Computed values

We ran HSE on HgZn2Be7Te10 (C2, No. 5) and found that its calculated least direct gap is 2.69 eV.
Experimentally, Al2SiO5 (Pnma) has a band gap of 9.1 eV (single crystal, XPS valence edge plus core-level electron energy loss onset). We ran HSE on Al2SiO5 (Cmc21) and found that its calculated least direct gap is 6.13 eV.